Relaxed structures from a DFT study of interstitial Co in As2Te3 (C2/m)

They can include metastable forms and reference structures, such as a clean host or a free molecule. Learned potentials proposed many of the starting structures, and made any amorphous part.

A periodic cell (As40CoTe60, charge +3), relaxed in r2SCAN+rVV10:
101
Lattice="-14.6132 0 -0.0479 -6.4507 10.0542 -9.9761 -6.4507 -10.0542 -9.9761" pbc="T T T"
Te -14.765 0.029 -19.611
As -17.297 0.006 -18.53
Te -12.621 -1.98 -17.058
Te -19.918 0.018 -17.095
Te -12.57 2.039 -17.07
Te -16.415 -2.003 -16.581
Te -23.679 0.069 -16.579
Te -16.408 2.036 -16.607
As -11.599 -4.029 -15.562
As -18.849 -1.988 -15.555
As -18.852 2.039 -15.593
As -11.496 4.054 -15.562
As -11.536 0.009 -15.502
As -22.577 -1.692 -14.717
As -15.236 -4.156 -14.501
As -22.474 2.174 -14.49
As -15.056 -0.034 -14.374
As -15.045 4.025 -14.36
Te -10.275 -6.043 -13.353
Te -10.25 -1.971 -13.4
Co -19.193 -6.116 -13.287
Te -17.624 -4.065 -13.273
Te -17.5 -0.02 -13.332
Te -10.254 2.065 -13.322
Te -17.494 4.043 -13.338
Te -10.217 6.079 -13.318
Te -21.123 -4.307 -13.088
Te -13.98 -6.027 -12.959
Te -21.383 0.041 -13.035
Te -14.026 -2.051 -12.911
Te -21.33 4.081 -12.931
Te -14.017 2.01 -12.842
Te -13.987 6.035 -12.831
As -9.239 0.01 -11.471
As -16.62 2.049 -11.454
As -9.193 -4.075 -11.36
As -16.508 -1.899 -11.356
As -9.289 4.061 -11.392
As -16.579 6.001 -11.411
As -9.227 8.064 -11.394
As -9.347 -8.014 -11.327
As -16.355 -5.987 -11.274
Te -19.101 -5.981 -10.602
Te -11.732 -4.006 -10.366
Te -19.142 -1.99 -10.378
Te -19.194 2.035 -10.402
Te -11.822 -8.061 -10.307
Te -11.835 0.025 -10.314
Te -11.833 4.033 -10.312
Te -19.15 6.06 -10.34
Te -11.803 8.044 -10.293
Te -8.284 -2.006 -9.712
Te -15.642 0.043 -9.674
Te -8.328 2.006 -9.695
Te -15.658 4.013 -9.662
Te -15.591 -8.05 -9.634
Te -8.3 -6.03 -9.629
Te -15.54 -3.962 -9.632
Te -8.32 6.042 -9.634
Te -15.61 8.01 -9.628
As -18.276 -7.981 -8.844
As -18.265 0.089 -8.673
As -10.864 1.967 -8.657
As -18.132 -3.808 -8.606
As -10.83 -1.987 -8.616
As -18.214 4.013 -8.616
As -10.871 6.069 -8.61
As -18.214 7.983 -8.601
As -10.835 -6 -8.515
Te -13.427 -2.015 -7.152
Te -6.201 0.008 -7.153
Te -13.451 -6.01 -7.131
Te -6.141 -3.996 -7.114
Te -13.51 1.967 -7.08
Te -6.226 4.016 -7.121
Te -13.523 6.055 -7.069
Te -9.935 -4.018 -6.663
Te -17.293 -1.994 -6.733
Te -17.329 1.983 -6.72
Te -17.328 6.007 -6.684
Te -17.212 -6.008 -6.628
Te -9.91 -0.01 -6.648
Te -9.952 4.015 -6.487
As -12.374 -3.988 -5.631
As -5.115 -1.969 -5.612
As -12.33 -0.021 -5.595
As -5.142 2.028 -5.614
As -12.486 3.999 -5.646
As -16.063 3.972 -4.552
As -15.979 -4.025 -4.479
As -8.681 2.056 -4.465
As -8.58 -1.996 -4.373
As -15.742 -0.018 -4.41
Te -11.028 -1.988 -3.367
Te -3.601 -0.002 -3.431
Te -11.111 1.957 -3.328
Te -14.767 2.198 -2.96
Te -14.81 -2.017 -2.912
Te -7.536 0.039 -2.907
As -10.05 -0.084 -1.347
Te -12.681 -0.012 -0.392

A periodic cell (As20CoTe30, charge +3), relaxed in r2SCAN+rVV10:
51
Lattice="-0.8559 0 9.9521 7.3066 -10.0542 0.0239 7.3066 10.0542 0.0239" pbc="T T T"
Co 7.307 -4.021 0.026
Te 5.54 -5.922 0.266
Te 5.538 -2.125 0.269
Te 12.673 0.009 0.4
Te 5.371 2.003 0.372
Te 5.381 6.034 0.408
As 2.944 -2.124 1.402
As 10.258 4.135 1.432
As 10.157 0.148 1.481
As 2.855 1.864 1.454
As 10.265 -4.02 1.613
Te 7.369 -4.023 2.619
Te 7.427 -8.133 2.674
Te 7.423 0.092 2.671
Te 7.555 4.052 2.668
Te 7.555 8.013 2.663
Te 3.649 -4.018 3.369
Te 3.635 0.018 3.354
Te 10.938 1.993 3.38
Te 10.9 -1.982 3.507
Te 3.601 3.992 3.477
As 8.396 -6.117 4.125
As 8.388 -1.927 4.124
As 1.131 -0.046 4.184
As 8.435 2.055 4.21
As 8.469 6.033 4.245
As 12.635 -0.044 5.821
As 5.315 2.056 5.785
As 5.285 6.034 5.754
As 5.372 -6.117 5.879
As 5.367 -1.928 5.875
Te 2.855 -1.983 6.5
Te 10.166 3.993 6.522
Te 10.108 -4.022 6.634
Te 10.128 0.02 6.644
Te 2.816 1.989 6.626
Te 6.335 -8.134 7.336
Te 6.332 0.092 7.323
Te 6.196 4.05 7.331
Te 6.203 8.01 7.337
Te 6.391 -4.022 7.384
As 3.495 -4.023 8.388
As 3.604 0.144 8.521
As 10.903 1.863 8.548
As 10.81 -2.123 8.597
As 3.503 4.135 8.573
Te 1.085 0.007 9.603
Te 8.389 2.001 9.628
Te 8.38 6.03 9.594
Te 8.219 -5.919 9.737
Te 8.22 -2.121 9.738

A periodic cell (As40CoTe60, charge +3), relaxed in r2SCAN+rVV10:
101
Lattice="-14.6132 0 -0.0479 -6.4507 10.0542 -9.9761 -6.4507 -10.0542 -9.9761" pbc="T T T"
Te -14.803 -0.006 -19.631
As -17.354 -0.01 -18.564
Te -12.671 -2.021 -17.07
Te -19.939 0.006 -17.111
Te -12.653 1.969 -17.14
Te -23.756 -0.012 -16.678
Te -16.431 -2.028 -16.608
Te -16.395 1.995 -16.605
As -11.592 4.006 -15.746
As -11.55 -4.02 -15.573
As -18.886 -2.004 -15.614
As -11.586 -0.024 -15.592
As -18.826 1.988 -15.583
As -15.121 -4.047 -14.426
As -15.129 -0.003 -14.39
As -22.371 2.01 -14.384
As -15.074 3.99 -14.363
As -22.362 -2.017 -14.226
Te -10.212 -6.072 -13.372
Te -17.544 -4.037 -13.366
Te -10.237 -1.999 -13.356
Te -17.561 -0.012 -13.367
Te -17.528 4.013 -13.367
Te -10.202 1.996 -13.298
Te -10.219 6.02 -13.292
Te -14.019 1.982 -12.864
Te -21.292 4.01 -12.908
Te -14.102 -6.053 -12.825
Te -14.112 -2.044 -12.836
Te -21.3 0.019 -12.834
Te -14.015 6.014 -12.843
Te -21.244 -4.035 -12.657
As -16.628 -6.013 -11.474
As -16.647 -2.075 -11.496
As -16.605 6.019 -11.453
As -9.361 -8.208 -11.433
As -9.48 -4.05 -11.426
As -9.336 0.095 -11.436
As -16.606 1.999 -11.411
As -9.295 4.053 -11.363
As -9.297 7.962 -11.356
Te -19.172 6.03 -10.374
Te -11.854 -8.064 -10.294
Te -19.254 -5.923 -10.288
Te -11.895 -4.042 -10.26
Te -19.262 -2.135 -10.282
Te -11.85 -0.013 -10.299
Te -19.156 1.991 -10.339
Te -11.839 4.013 -10.312
Te -11.839 8.028 -10.304
Co -21.06 -4.032 -10.022
Te -15.651 -8.06 -9.698
Te -8.244 -5.929 -9.715
Te -15.608 -4.026 -9.738
Te -8.251 -2.141 -9.705
Te -15.652 0 -9.706
Te -8.345 1.983 -9.66
Te -15.669 4.02 -9.696
Te -15.67 8.028 -9.69
Te -8.338 6.01 -9.623
As -18.169 -8.165 -8.565
As -18.025 -4.015 -8.572
As -18.144 0.145 -8.564
As -10.896 2.008 -8.599
As -18.21 4.082 -8.645
As -18.213 7.989 -8.637
As -10.858 -5.993 -8.502
As -10.877 -2.058 -8.523
As -10.905 6.024 -8.548
Te -6.259 -4.027 -7.339
Te -13.395 -6.029 -7.161
Te -13.403 -2.016 -7.172
Te -6.209 0.054 -7.183
Te -13.495 2.001 -7.156
Te -13.492 6.027 -7.158
Te -6.215 4.035 -7.106
Te -17.302 2.015 -6.7
Te -17.29 6.021 -6.711
Te -17.268 -6.071 -6.643
Te -9.958 -4.035 -6.631
Te -17.292 -1.99 -6.625
Te -9.954 -0.016 -6.636
Te -9.984 4.002 -6.639
As -5.178 -1.985 -5.784
As -12.384 -4.021 -5.572
As -12.39 0.026 -5.625
As -5.139 2.045 -5.628
As -12.436 4.002 -5.65
As -15.96 -4.043 -4.43
As -8.622 -2.016 -4.375
As -15.918 -0.053 -4.398
As -8.67 1.962 -4.396
As -15.876 3.98 -4.237
Te -11.076 -2.013 -3.385
Te -11.107 2.002 -3.386
Te -3.754 -0.022 -3.323
Te -14.844 -2.045 -2.918
Te -7.564 -0.015 -2.867
Te -14.847 1.939 -2.843
As -10.161 -0.017 -1.424
Te -12.713 0.006 -0.364

A periodic cell (As20CoTe30, charge +1), relaxed in r2SCAN+rVV10:
51
Lattice="-0.8559 0 9.9521 7.3066 -10.0542 0.0239 7.3066 10.0542 0.0239" pbc="T T T"
Te 5.402 -6.097 0.327
Te 5.425 -1.987 0.403
Te 12.7 -0.094 0.419
Te 5.327 2.064 0.449
Te 5.327 6.026 0.385
As 10.179 3.809 1.306
As 3.032 -1.634 1.445
As 2.772 2.138 1.371
As 10.088 -4 1.465
As 10.17 -0.076 1.462
Co 9.194 6.64 2.193
Te 7.311 -7.996 2.642
Te 7.392 -3.995 2.714
Te 7.242 8.083 2.741
Te 7.416 0.055 2.765
Te 7.625 4.321 2.813
Te 10.954 1.976 3.385
Te 3.479 3.977 3.417
Te 3.956 -4.108 3.549
Te 10.845 -2.071 3.462
Te 3.47 0.071 3.483
As 8.285 -6.035 4.206
As 8.364 -1.975 4.245
As 0.9 0.069 4.156
As 8.502 2.053 4.21
As 8.748 6.197 4.44
As 5.111 -2.095 5.636
As 5.175 -6.015 5.756
As 12.565 -0.039 5.808
As 5.392 2.013 5.846
As 5.343 5.965 5.821
Te 10.142 -4.09 6.607
Te 10.059 -0.022 6.604
Te 2.871 1.971 6.587
Te 2.714 -2.018 6.668
Te 10.048 3.98 6.743
Te 6.221 -4.002 7.158
Te 6.235 -8.114 7.271
Te 6.244 -0.042 7.297
Te 6.254 7.993 7.301
Te 6.316 4.021 7.412
As 3.638 0.092 8.528
As 10.909 1.945 8.543
As 3.53 -4.041 8.602
As 10.88 -2.052 8.597
As 3.569 4.05 8.582
Te 8.315 -6.022 9.591
Te 1.03 -0.002 9.617
Te 8.347 1.884 9.638
Te 8.322 -2.032 9.652
Te 8.286 5.966 9.717

A periodic cell (As40CoTe60, charge +1), relaxed in r2SCAN+rVV10:
101
Lattice="-14.6132 0 -0.0479 -6.4507 10.0542 -9.9761 -6.4507 -10.0542 -9.9761" pbc="T T T"
Te -14.757 -0.024 -19.63
As -17.313 -0.015 -18.549
Te -12.624 -2.009 -17.056
Te -19.9 0.071 -17.072
Te -12.63 2.015 -17.068
Te -16.403 -2.037 -16.605
Te -23.718 0.005 -16.642
Te -16.35 2.012 -16.626
As -11.534 -4.013 -15.551
As -18.83 -1.962 -15.558
As -11.54 0.003 -15.564
As -18.773 2.11 -15.621
As -11.555 4.03 -15.564
As -22.419 -2.041 -14.404
As -15.118 -0.005 -14.376
As -22.396 2.006 -14.374
As -15.132 4.02 -14.371
As -15.107 -4.043 -14.348
Te -17.568 -4.049 -13.375
Te -17.58 0.043 -13.401
Te -10.236 -6.044 -13.296
Te -10.24 -2.019 -13.323
Te -10.229 2.011 -13.301
Te -17.538 4.031 -13.292
Te -10.233 6.032 -13.294
Te -21.323 -4.037 -12.911
Te -14.058 -2.04 -12.851
Te -21.358 -0.024 -12.85
Te -21.335 4.019 -12.872
Te -14.022 6.036 -12.872
Te -14.007 -6.031 -12.806
Te -14.025 1.952 -12.839
As -9.246 -8.114 -11.426
As -16.643 -6.068 -11.388
As -9.344 -4.051 -11.401
As -16.644 -2.04 -11.392
As -9.31 0.049 -11.433
As -16.623 2.036 -11.419
As -9.298 4.061 -11.382
As -16.601 6.043 -11.395
As -9.28 8.026 -11.374
Te -11.808 -8.105 -10.315
Te -19.166 -6.04 -10.312
Te -11.923 -4.113 -10.325
Te -19.203 -2.018 -10.306
Te -11.904 -0.014 -10.342
Te -19.175 2.018 -10.314
Te -11.875 4.052 -10.333
Te -19.147 6.038 -10.314
Te -11.846 8.049 -10.281
Te -8.28 -6.045 -9.72
Te -15.679 -4.002 -9.701
Te -15.684 -0.029 -9.681
Te -15.65 4 -9.673
Te -15.625 -7.989 -9.62
Te -8.341 -1.998 -9.649
Te -8.371 2.024 -9.644
Te -8.345 6.03 -9.634
Te -15.627 8.043 -9.644
As -10.769 -6.111 -8.686
As -18.175 -8.045 -8.579
As -18.214 -4.016 -8.594
As -10.766 -1.718 -8.611
As -18.216 0.016 -8.612
As -10.923 2.129 -8.615
As -18.195 4.032 -8.596
As -10.902 6.067 -8.556
As -18.18 8.068 -8.599
Co -11.869 -3.524 -7.837
Te -13.702 -1.932 -7.181
Te -13.567 2.074 -7.165
Te -13.43 -5.756 -7.132
Te -6.186 -4.027 -7.089
Te -6.229 0.006 -7.085
Te -6.183 4.032 -7.085
Te -13.498 6.072 -7.107
Te -10.014 3.972 -6.654
Te -17.278 -6.028 -6.64
Te -17.318 -2.018 -6.616
Te -10.098 -0.005 -6.625
Te -17.297 1.993 -6.643
Te -17.257 6.023 -6.639
Te -9.734 -4.042 -6.513
As -12.565 0.066 -5.683
As -12.318 -3.826 -5.569
As -5.15 -1.997 -5.582
As -5.126 2.013 -5.592
As -12.45 4.062 -5.618
As -15.974 -4.026 -4.431
As -8.662 -2.035 -4.397
As -15.952 -0.039 -4.443
As -15.978 4.013 -4.431
As -8.575 1.994 -4.286
Te -11.054 -1.966 -3.293
Te -3.762 -0.007 -3.327
Te -11.049 1.989 -3.334
Te -14.881 -2.034 -2.909
Te -14.869 1.986 -2.936
Te -7.526 0.007 -2.796
As -10.107 -0.001 -1.396
Te -12.681 0.003 -0.333

A periodic cell (As20CoTe30, charge +1), relaxed in r2SCAN+rVV10 with forces of up to 0.11 eV/Å left:
51
Lattice="-0.8559 0 9.9521 7.3066 -10.0542 0.0239 7.3066 10.0542 0.0239" pbc="T T T"
Te 5.397 -5.95 0.321
Te 5.331 -1.933 0.304
Te 12.72 0.037 0.353
Te 5.358 1.996 0.427
Te 5.413 5.997 0.416
As 2.801 1.938 1.332
As 10.294 -4.35 1.414
As 2.773 -1.981 1.396
As 10.192 4.077 1.442
As 10.183 -0.023 1.552
Co 9.147 -2.542 2.066
Te 7.305 -8.056 2.534
Te 7.196 -4.039 2.566
Te 7.428 8.053 2.672
Te 7.658 -0.253 2.873
Te 7.535 4.019 2.904
Te 3.628 -3.887 3.366
Te 3.483 0.096 3.357
Te 11.124 2.079 3.395
Te 11.197 -1.96 3.493
Te 3.395 4.008 3.451
As 8.124 -6.047 4.088
As 0.973 0.056 4.113
As 8.673 -2.179 4.337
As 8.471 6.102 4.26
As 8.775 2.262 4.498
As 5.116 -6.059 5.646
As 5.307 -1.951 5.744
As 12.522 -0.048 5.781
As 5.439 2.038 5.805
As 5.358 6.048 5.83
Te 2.911 2.112 6.5
Te 9.898 4.018 6.503
Te 2.805 -1.898 6.552
Te 10.188 -4.022 6.655
Te 10.068 -0.022 6.718
Te 6.191 -7.97 7.146
Te 6.212 -3.997 7.171
Te 6.317 0.006 7.33
Te 6.329 8.079 7.276
Te 6.339 4.021 7.376
As 3.538 0.023 8.498
As 3.627 3.954 8.5
As 3.613 -3.927 8.588
As 10.879 -2.015 8.63
As 10.828 1.932 8.616
Te 1.001 0.046 9.495
Te 8.355 -6.002 9.558
Te 8.286 -1.955 9.569
Te 8.344 6.046 9.657
Te 8.339 2.012 9.768

A periodic cell (As40CoTe60, charge +1), relaxed in r2SCAN+rVV10:
101
Lattice="-14.6132 0 -0.0479 -6.4507 10.0542 -9.9761 -6.4507 -10.0542 -9.9761" pbc="T T T"
Te -14.828 0.043 -19.639
As -17.373 0.013 -18.55
Te -12.73 1.985 -17.157
Te -12.651 -1.968 -17.106
Te -19.968 0.012 -17.109
Te -23.781 0.088 -16.668
Te -16.432 -1.984 -16.609
Te -16.477 2.035 -16.611
As -11.749 4.006 -15.681
As -11.531 -3.944 -15.554
As -18.87 -1.985 -15.584
As -11.619 0.032 -15.603
As -18.921 2.038 -15.608
As -15.103 -3.989 -14.384
As -22.432 -1.992 -14.386
As -15.127 -0.002 -14.377
As -15.141 4.01 -14.384
As -22.328 2.024 -14.284
Te -10.346 -6.068 -13.47
Te -17.545 -3.995 -13.368
Te -10.274 -1.951 -13.351
Te -17.56 0.022 -13.326
Te -10.187 2.061 -13.274
Te -17.572 4.03 -13.335
Te -10.194 5.977 -13.213
Te -21.391 -3.995 -12.905
Te -14.014 -1.993 -12.888
Te -14.035 2.022 -12.882
Te -14.054 6.02 -12.881
Te -14.056 -6.015 -12.838
Te -21.321 -0.005 -12.833
Te -21.28 4.002 -12.751
As -16.628 -6.088 -11.472
As -9.368 -8.119 -11.407
As -16.692 -1.989 -11.43
As -9.353 0.05 -11.365
As -16.6 2.02 -11.392
As -16.61 6.013 -11.424
As -9.314 7.991 -11.354
As -9.347 -3.951 -11.327
As -9.288 4.009 -11.33
Te -19.208 -6.003 -10.385
Te -19.251 -1.921 -10.38
Te -11.913 -8.054 -10.311
Te -11.917 -3.982 -10.284
Te -11.878 0.033 -10.298
Te -19.133 2.044 -10.265
Te -11.841 4.026 -10.284
Te -19.164 6.04 -10.306
Te -11.86 8.03 -10.297
Te -15.69 -8.042 -9.681
Te -8.424 -6.004 -9.674
Te -15.668 -4.021 -9.672
Te -8.384 -2.032 -9.687
Te -15.592 0.001 -9.735
Te -15.632 4.045 -9.689
Te -15.652 8.054 -9.693
Te -8.324 1.97 -9.576
Te -8.334 6.043 -9.593
As -18.231 -8.117 -8.651
As -10.945 -6.029 -8.603
As -18.091 -4.297 -8.644
As -10.938 -1.987 -8.554
As -18.09 0.042 -8.572
As -10.878 2.04 -8.558
As -18.185 4.072 -8.603
As -10.889 6.047 -8.558
As -18.193 8.064 -8.602
Co -19.204 -2.495 -7.899
Te -6.415 -4.093 -7.223
Te -13.567 -6.012 -7.117
Te -13.483 -1.975 -7.122
Te -6.097 -0.307 -7.133
Te -13.48 2.034 -7.119
Te -13.491 6.056 -7.117
Te -6.118 4.02 -7.026
Te -17.425 -6.019 -6.651
Te -17.256 6.111 -6.658
Te -10.038 -4.026 -6.616
Te -17.054 -1.99 -6.56
Te -9.956 -0.004 -6.639
Te -17.172 2.043 -6.644
Te -9.967 4.027 -6.641
As -12.467 -4.027 -5.597
As -5.001 -2.164 -5.573
As -12.403 0.017 -5.609
As -12.408 4.051 -5.61
As -4.923 2.128 -5.459
As -16.006 4.008 -4.478
As -8.686 -2.049 -4.448
As -16.007 -0.034 -4.438
As -8.655 2.004 -4.399
As -15.934 -4.054 -4.346
Te -11.11 -2 -3.361
Te -11.097 2.028 -3.367
Te -3.802 -0.029 -3.311
Te -14.882 -2.02 -2.894
Te -7.584 -0.027 -2.924
Te -14.937 2.056 -2.927
As -10.155 -0.056 -1.469
Te -12.719 -0.007 -0.409

A periodic cell (As20CoTe30, charge +1), relaxed in r2SCAN+rVV10 with forces of up to 0.12 eV/Å left:
51
Lattice="-0.8559 0 9.9521 7.3066 -10.0542 0.0239 7.3066 10.0542 0.0239" pbc="T T T"
Te 5.579 -5.993 0.227
Te 5.501 -1.893 0.29
Te 12.73 -0.104 0.396
Te 5.277 2.107 0.542
Te 5.257 5.986 0.519
As 3.003 -1.898 1.298
As 10.164 -0.126 1.327
As 10.428 4.13 1.313
As 2.716 2.078 1.519
As 9.967 -4.097 1.67
Te 7.25 -8.233 2.68
Te 7.576 7.854 2.728
Te 7.328 -3.527 2.835
Te 7.591 0.188 2.865
Te 7.671 4.084 2.867
Te 4.005 -3.919 3.392
Te 11.026 -2.039 3.378
Te 3.549 0.066 3.392
Te 11.205 1.929 3.458
Te 3.119 4.081 3.578
As 1.033 -0.13 4.143
As 8.659 2.113 4.333
As 8.758 6.004 4.337
Co 6.156 -5.047 4.394
As 8.616 -1.728 4.399
As 7.949 -6.47 4.561
As 4.857 -6.598 5.436
As 5.399 -1.682 5.668
As 12.536 -0.242 5.81
As 5.32 2.139 5.836
As 5.369 5.982 5.834
Te 10.138 -4.043 6.601
Te 6.485 -3.899 6.637
Te 2.909 -1.882 6.57
Te 2.811 2.063 6.615
Te 10.064 -0.033 6.699
Te 9.94 4.037 6.665
Te 6.285 -8.201 7.066
Te 6.343 0.176 7.329
Te 6.305 4.037 7.411
Te 6.317 7.942 7.367
As 3.769 -3.93 8.291
As 10.833 -2.202 8.607
As 3.627 0.13 8.597
As 11.041 1.911 8.7
As 3.486 4.05 8.728
Te 8.621 6.035 9.547
Te 8.3 -2.006 9.581
Te 1.083 0.016 9.565
Te 8.25 -5.996 9.673
Te 8.517 2.073 9.71

A periodic cell (As40CoTe60, charge +1), relaxed in r2SCAN+rVV10:
101
Lattice="-14.6132 0 -0.0479 -6.4507 10.0542 -9.9761 -6.4507 -10.0542 -9.9761" pbc="T T T"
Te -14.802 -0.039 -19.713
As -17.359 -0.154 -18.765
Te -12.628 -2.084 -17.185
Te -12.839 1.847 -17.16
Te -19.961 0.005 -17.146
Te -16.434 -2.062 -16.694
Te -23.803 0.019 -16.681
Te -16.389 1.862 -16.585
As -18.872 -2.028 -15.676
As -11.65 -0.104 -15.659
As -11.514 -4.02 -15.633
As -18.888 1.971 -15.594
As -12.119 3.694 -15.374
As -15.337 3.441 -14.633
As -22.403 -2.015 -14.438
As -15.118 -0.253 -14.375
As -22.371 1.988 -14.409
As -15.102 -4.1 -14.324
Te -17.568 -4.04 -13.353
Te -17.549 -0.095 -13.358
Te -10.199 1.982 -13.358
Te -17.589 3.974 -13.402
Te -10.206 6.031 -13.408
Te -13.848 6.091 -13.363
Te -10.204 -5.996 -13.328
Te -10.222 -1.99 -13.34
Te -14.01 1.8 -12.964
Te -21.321 -3.985 -12.922
Te -21.316 0.011 -12.904
Te -21.309 4.005 -12.922
Te -14.028 -6.032 -12.779
Te -14.014 -2.146 -12.814
As -9.297 0.016 -11.455
As -9.311 3.972 -11.463
As -16.531 6.021 -11.545
As -9.29 7.944 -11.535
As -9.27 -8.028 -11.414
As -16.703 -6.019 -11.355
As -9.288 -3.982 -11.432
As -16.693 -2.096 -11.368
As -16.609 1.901 -11.419
Te -11.856 7.985 -10.458
Te -19.209 -1.944 -10.363
Te -11.856 -0.017 -10.375
Te -11.861 4.009 -10.418
Te -19.028 6.032 -10.441
Te -11.824 -8.013 -10.335
Te -19.242 -5.996 -10.345
Te -11.823 -4.047 -10.29
Te -19.125 2.039 -10.338
Te -15.6 3.999 -9.775
Te -8.313 -6.017 -9.684
Te -8.325 -1.948 -9.721
Te -15.663 -0.042 -9.687
Te -8.346 2.028 -9.698
Te -8.34 6.004 -9.734
Te -15.612 8.068 -9.741
Te -15.754 -7.994 -9.601
Te -15.755 -4.06 -9.582
As -18.102 4.046 -8.672
As -10.872 5.966 -8.654
As -18.131 8.087 -8.67
As -18.302 -7.997 -8.586
As -10.838 -5.984 -8.614
As -10.855 -1.916 -8.634
As -18.2 0.011 -8.615
As -10.897 2.036 -8.636
As -18.339 -4.034 -8.492
Te -6.375 -3.571 -7.211
Te -13.517 2.01 -7.21
Te -6.136 4.057 -7.164
Te -13.519 6.041 -7.226
Te -13.448 -6.025 -7.071
Te -13.434 -2.033 -7.095
Te -6.143 0.14 -7.057
Te -9.829 -4.01 -6.658
Te -17.287 -1.993 -6.693
Te -9.977 0.063 -6.716
Te -17.206 2.041 -6.668
Te -10.013 4.02 -6.723
Te -17.217 6.061 -6.674
Te -17.783 -5.996 -6.562
Co -7.555 -5.072 -5.659
As -12.397 0.035 -5.659
As -12.461 4.03 -5.714
As -12.307 -4.05 -5.579
As -5.032 2.13 -5.604
As -5.079 -1.829 -5.547
As -15.919 -4.048 -4.49
As -15.955 0.014 -4.5
As -15.958 4.029 -4.473
As -8.581 -1.819 -4.444
As -8.611 2.061 -4.337
Te -11.021 -1.95 -3.406
Te -3.761 0.039 -3.392
Te -11.083 2.043 -3.39
Te -14.872 -2.049 -2.995
Te -14.858 2.008 -2.966
Te -7.532 0.091 -2.84
As -10.196 0.05 -1.439
Te -12.725 -0.035 -0.42

A periodic cell (As40CoTe60, charge -1), relaxed in r2SCAN+rVV10:
101
Lattice="-14.6132 0 -0.0479 -6.4507 10.0542 -9.9761 -6.4507 -10.0542 -9.9761" pbc="T T T"
Te -14.81 -0.004 -19.603
As -17.395 0.036 -18.531
Te -12.624 -2.08 -17.056
Te -19.936 0.016 -17.077
Te -12.605 1.994 -16.979
Te -23.727 -0.049 -16.657
Te -16.442 -2.031 -16.621
Te -16.431 2.011 -16.624
As -18.858 2.057 -15.576
As -11.499 -4.001 -15.505
As -18.846 -1.974 -15.526
As -11.503 -0.034 -15.493
As -11.458 3.96 -15.433
As -22.357 -2.155 -14.46
As -15.194 4.055 -14.452
As -15.093 -4.058 -14.365
As -15.101 -0.019 -14.387
As -22.381 1.972 -14.274
Te -17.534 -4.05 -13.357
Te -10.187 -2.055 -13.398
Te -17.563 -0.041 -13.403
Te -10.689 1.988 -13.412
Te -17.599 4.027 -13.377
Te -10.266 6.101 -13.395
Te -10.226 -6.089 -13.344
Te -21.217 -0.15 -12.986
Te -21.297 -4.109 -12.917
Te -14 -2.03 -12.885
Te -14.127 2.014 -12.874
Te -14.057 6.016 -12.912
Te -14.016 -6.057 -12.846
Te -21.277 3.97 -12.821
Co -8.614 2.47 -12.131
As -16.672 2.008 -11.451
As -9.329 -8.053 -11.394
As -16.635 -6.064 -11.367
As -9.272 -4.025 -11.361
As -16.63 -2.07 -11.403
As -9.135 0.168 -11.446
As -9.601 4.324 -11.407
As -16.672 6.025 -11.4
As -9.321 8.109 -11.314
Te -19.164 -2.064 -10.362
Te -11.769 0.033 -10.379
Te -11.869 -8.033 -10.3
Te -19.183 -6.076 -10.313
Te -11.826 -4.014 -10.339
Te -19.229 1.955 -10.345
Te -12.021 4.063 -10.257
Te -19.205 5.998 -10.344
Te -11.887 8.06 -10.287
Te -15.674 -8.075 -9.664
Te -8.338 -6.062 -9.664
Te -15.667 -4.042 -9.676
Te -15.675 -0.004 -9.71
Te -15.711 3.985 -9.714
Te -15.674 8.017 -9.683
Te -8.3 -2.089 -9.646
Te -8.299 2.044 -9.636
Te -8.381 6.03 -9.605
As -10.84 -1.933 -8.666
As -18.228 -8.069 -8.554
As -10.886 -5.992 -8.583
As -18.26 -4.056 -8.562
As -18.208 -0.015 -8.627
As -10.911 2.04 -8.629
As -18.284 3.99 -8.619
As -18.235 8.04 -8.551
As -10.955 6.072 -8.506
Te -6.217 -4.014 -7.193
Te -13.512 -1.99 -7.174
Te -6.219 -0.002 -7.158
Te -13.484 -6.002 -7.148
Te -13.532 2.005 -7.111
Te -6.196 3.991 -7.071
Te -13.495 6.03 -7.089
Te -17.256 -6.076 -6.653
Te -17.325 -2.03 -6.689
Te -9.97 0.022 -6.693
Te -17.303 1.963 -6.699
Te -17.274 5.964 -6.698
Te -9.969 -4.007 -6.627
Te -9.991 4.017 -6.646
As -12.429 -3.972 -5.654
As -5.207 -2.036 -5.705
As -12.413 0.003 -5.659
As -5.127 1.99 -5.612
As -12.424 3.996 -5.6
As -15.958 -4.037 -4.388
As -8.682 -2.005 -4.405
As -15.976 -0.04 -4.411
As -8.661 2.001 -4.371
As -15.947 3.939 -4.422
Te -11.117 -2.008 -3.379
Te -11.108 1.992 -3.377
Te -3.787 -0.033 -3.328
Te -14.889 -2.041 -2.891
Te -7.591 -0.011 -2.876
Te -14.877 1.955 -2.895
As -10.204 -0.036 -1.413
Te -12.741 -0.032 -0.325

A periodic cell (As20CoTe30, charge -1), relaxed in r2SCAN+rVV10 with forces of up to 0.15 eV/Å left:
51
Lattice="-0.8559 0 9.9521 7.3066 -10.0542 0.0239 7.3066 10.0542 0.0239" pbc="T T T"
Te 5.499 5.984 0.299
Te 5.405 -5.96 0.434
Te 5.37 2.021 0.429
Te 5.345 -2.1 0.484
Te 12.856 0.204 0.568
As 10.253 0.139 1.248
As 10.297 -4.011 1.312
As 2.784 1.92 1.43
As 2.767 -2.109 1.485
As 10.179 4.016 1.478
Te 7.36 -0.014 2.538
Te 7.382 3.984 2.638
Te 7.341 8.019 2.707
Te 7.445 -7.958 2.873
Te 7.608 -4.006 3.034
Te 3.478 -4.054 3.439
Te 3.525 -0.05 3.473
Te 10.827 2.028 3.485
Te 11.038 -1.945 3.608
Te 3.908 4.099 3.589
As 8.303 1.946 4.111
As 8.431 -1.8 4.215
As 1.005 0.04 4.192
As 8.237 5.998 4.216
As 8.808 -5.777 4.694
As 5.335 5.811 5.224
As 12.571 -0.409 5.574
As 5.315 -5.968 5.782
As 5.216 -1.951 5.849
As 5.14 1.921 5.751
Co 11.438 -2.536 6.106
Te 2.734 -1.953 6.668
Te 10.212 -0.094 6.661
Te 2.661 1.97 6.666
Te 10.125 3.989 6.661
Te 9.582 -4.029 6.766
Te 6.102 3.996 7.095
Te 6.354 -7.875 7.225
Te 6.444 7.95 7.184
Te 6.106 -3.957 7.368
Te 6.231 0.011 7.354
As 3.417 4.033 8.36
As 3.452 -4.015 8.508
As 11.306 -1.95 8.599
As 11.207 2.085 8.61
As 3.684 -0.037 8.813
Te 8.63 -2.029 9.52
Te 8.464 2.025 9.555
Te 8.322 -5.989 9.748
Te 1.044 0.025 9.694
Te 8.239 6.007 9.659
